Calculated properties

the palladium nickel oxide PdNiO2 (space group R-3m) (+1% biaxial strain in the (0001) plane, other dimensions held) was studied in PBEsol, where its density of states within about 0.2 eV of the Fermi level equals 0.621 states/eV per atom, its mean Fermi velocity equals 3.076 10⁵ m/s, its energy relative to the unstrained cell equals 2.585 meV/atom and its mean in-plane stress, positive in tension equals 3.846 GPa.
the hafnium lead germanide Hf4PbGe (space group I422) was studied in PBEsol, where its density of states within about 0.2 eV of the Fermi level equals 0.408 states/eV per atom, its shear modulus (Hill average) equals 75.27 GPa, its Young's modulus (Hill average) equals 188.8 GPa, its elastic constant C11 equals 213.6 GPa, its elastic constant C12 equals 86.42 GPa and its elastic constant C13 equals 79.29 GPa.
Within LDA, FePt2Pd intermetallic (space group P4/mmm) (remark: not the ground state) is found to have a density of states within about 0.2 eV of the Fermi level of 1.088 states/eV per atom, a mean Fermi velocity of 3.953 10⁵ m/s, a spin polarisation near the Fermi level of 16.79 % and a largest spin moment on one atom of 2.653 μB.
Within rev-vdW-DF2, the tantalum tungsten niobium carbide Ta2WNbC4 (space group Cmmm) is found to have a density of states within about 0.2 eV of the Fermi level of 0.344 states/eV per atom.
Within BEEF-vdW, MoCu2 intermetallic (space group P6/mmm) is found to have a density of states within about 0.2 eV of the Fermi level of 0.976 states/eV per atom and a mean Fermi velocity of 2.861 10⁵ m/s.
the silver chromium oxide Ag2CrO2 (space group P-3m1) was studied in PBEsol, where its density of states within about 0.2 eV of the Fermi level equals 0.508 states/eV per atom, its spin polarisation near the Fermi level equals 87.94 % and its largest spin moment on one atom equals 2.303 μB.
RhNiZn2 intermetallic (space group P4/mmm) was studied in vdW-DF3-opt2, where its density of states within about 0.2 eV of the Fermi level equals 0.337 states/eV per atom and its mean Fermi velocity equals 5.366 10⁵ m/s.
the lithium gold silicide Li2AuSi (space group F-43m) (on the lattice of Li2AuGe) was studied in HSE06, where its density of states within about 0.2 eV of the Fermi level equals 0.232 states/eV per atom and its mean Fermi velocity equals 10.92 10⁵ m/s.
HfTi2S5Se (space group P3m1) was studied in rev-vdW-DF2, where its density of states within about 0.2 eV of the Fermi level equals 0.158 states/eV per atom.
Ti2ZnAl (space group P4/mmm) was studied in rMS-RPBEl, where its density of states within about 0.2 eV of the Fermi level equals 0.899 states/eV per atom and its mean Fermi velocity equals 3.005 10⁵ m/s.
the potassium ruthenium oxide KRuO3 (space group P4/mmm) was studied in r2SCAN-L, where its density of states within about 0.2 eV of the Fermi level equals 0.833 states/eV per atom.
Ti4ZnInO2 (space group P-6m2) (+2.4% biaxial strain in the (10-10) plane, other dimensions held) was studied in HISS, where its density of states within about 0.2 eV of the Fermi level equals 0.465 states/eV per atom, its energy relative to the unstrained cell equals 17.93 meV/atom and its mean in-plane stress, positive in tension equals 8.380 GPa.
Within r2SCAN+SOC, Si4GeSn3 (space group P2) (+2.4% uniaxial strain along [001], other dimensions held) is found to have a density of states within about 0.2 eV of the Fermi level of 0.017 states/eV per atom, an energy relative to the unstrained cell of 4.908 meV/atom and a uniaxial stress, positive in tension of 2.573 GPa.
Within PBEsol, In4RhCu intermetallic (space group I422) is found to have a density of states within about 0.2 eV of the Fermi level of 0.414 states/eV per atom.
Within HSE12, ScZrAl intermetallic (space group I4mm) is found to have a density of states within about 0.2 eV of the Fermi level of 0.470 states/eV per atom and a mean Fermi velocity of 4.767 10⁵ m/s.
In the lab, unstrained CoPt3 (Pm-3m) shows an ordered moment of 1.64 μB (for Co, polarized neutron diffraction). CoPt3 intermetallic (space group C2/m) (+3.6% biaxial strain in the (001) plane) was studied in HSE06, where its density of states within about 0.2 eV of the Fermi level equals 0.440 states/eV per atom, its spin polarisation near the Fermi level equals -33.81 %, its largest spin moment on one atom equals 2.512 μB, its energy relative to the unstrained cell equals 34.68 meV/atom and its mean in-plane stress, positive in tension equals 9.741 GPa.
Within HSE06, TaIrRhAl (space group I-4m2) is found to have a density of states within about 0.2 eV of the Fermi level of 0.101 states/eV per atom.
Within HSE06, Ga2Al2N3As (space group P3m1) is found to have a density of states within about 0.2 eV of the Fermi level of 0.062 states/eV per atom.
W5Nb3 intermetallic (space group Pm) was studied in LDA, where its density of states within about 0.2 eV of the Fermi level equals 0.789 states/eV per atom.
the strontium manganese cobalt phosphide SrMnCoP2 (space group I-4m2) was studied in BLYP, where its density of states within about 0.2 eV of the Fermi level equals 0.495 states/eV per atom.
Ti2WSi6 (space group C222) was studied in SCAN+rVV10, where its density of states within about 0.2 eV of the Fermi level equals 0.258 states/eV per atom.
HfTa3C2As2 (space group P3m1) was studied in HSEsol+SOC, where its density of states within about 0.2 eV of the Fermi level equals 0.190 states/eV per atom.
the lanthanum scandium selenide LaScSe2 (space group R3m) was studied in HISS, where its density of states within about 0.2 eV of the Fermi level equals 0.240 states/eV per atom and its mean Fermi velocity equals 3.369 10⁵ m/s.
Within WC, the thallium bismuth telluride Tl3BiTe4 (space group I4/mmm) is found to have a density of states within about 0.2 eV of the Fermi level of 0.502 states/eV per atom.
Within TM, CdPt5As (space group P4/mmm) (on the lattice of CdPt5P) is found to have a density of states within about 0.2 eV of the Fermi level of 0.440 states/eV per atom.
the manganese nickel phosphide MnNiP4 (space group P2/m) was studied in HSE06, where its density of states within about 0.2 eV of the Fermi level equals 0.066 states/eV per atom, its shear modulus (Hill average) equals 147.2 GPa, its Young's modulus (Hill average) equals 347.5 GPa, its Poisson's ratio (Hill average) equals 0.180, its longitudinal speed of sound in a polycrystal equals 8.563 km/s and its transverse speed of sound in a polycrystal equals 5.350 km/s.
AuPt2Zn intermetallic (space group P4/mmm) was studied in MN12-SX, where its density of states within about 0.2 eV of the Fermi level equals 0.431 states/eV per atom and its mean Fermi velocity equals 6.942 10⁵ m/s.
Within mBEEF, Zn2Ni3In intermetallic (space group R-3m) is found to have a density of states within about 0.2 eV of the Fermi level of 0.825 states/eV per atom.
Within PBEsol, HfCoZn intermetallic (space group Cmcm) is found to have a density of states within about 0.2 eV of the Fermi level of 0.534 states/eV per atom, a shear modulus (Hill average) of 76.65 GPa, a Young's modulus (Hill average) of 199.0 GPa, a Poisson's ratio (Hill average) of 0.298, a longitudinal speed of sound in a polycrystal of 4.813 km/s and a transverse speed of sound in a polycrystal of 2.582 km/s.
Within LDA, the strontium silver phosphide SrAg2P2 (space group I4/mmm) (on the lattice of SrPd2P2) is found to have a density of states within about 0.2 eV of the Fermi level of 0.274 states/eV per atom.
HfGeS2 (space group R-3m) was studied in r2SCAN, where its density of states within about 0.2 eV of the Fermi level equals 0.433 states/eV per atom, its mean Fermi velocity equals 6.602 10⁵ m/s, its Drude plasma energy (mean over directions) equals 4.954 eV, its Drude plasma energy (in the basal plane) equals 5.487 eV, its Drude plasma energy (along c) equals 3.664 eV and its resistivity times mean free path, ρλ (mean over directions) equals 14.07 10⁻¹⁶ Ω m².
Within r2SCAN, ZrTiSe3Te (space group P3m1) is found to have a density of states within about 0.2 eV of the Fermi level of 0.216 states/eV per atom.